Simulation summary

compound  space group  case  experiment  functional  remark  result
Pd5Al7  I4mm, tetragonal  -  -  r2SCAN  without LO-TO splitting  top optical phonon 361 cm⁻¹
CrCoPt2  P4/mmm, tetragonal  -  -  HISS  doubtful: the cell isn't fully relaxed; without LO-TO splitting  top optical phonon 242 cm⁻¹
L10 CoPt  -  +2.4% uniaxial strain along [110]  CoPt (P4/mmm): ordered moment 1.7 μB (for Co, on a powder)  PBEsol  -  density of states within about 0.2 eV of the Fermi level 1.138 states/eV per atom; mean Fermi velocity 3.827 10⁵ m/s; spin polarisation near the Fermi level -62.44 %; largest spin moment on one atom 1.883 μB; energy relative to the unstrained cell 5.444 meV/atom; uniaxial stress, positive in tension 5.511 GPa
TiCu3In2  P4/mmm, tetragonal  -  -  AM05  -  computed band gap 0.00 eV